First-principles data

[HSE06] RbNaGe2O5 (P21): magnetization M = 0.00 Bohr magnetons per atom
[HSE06+D3] Cd7PdCl12F6 (P312, no. 149): mean atomic volume = 20.7 Å^3/atom
[r2SCAN] Dy2Sn2O7 (Fd-3m): ΔEf = -2.87 eV/atom [experimental value: formation enthalpy -3072 kJ/mol, or -2.894 eV/atom (drop solution calorimetry with the oxides' enthalpies)]
[PBEsol] Nb11MnSi24 (C222): computed Eg = 0.00 eV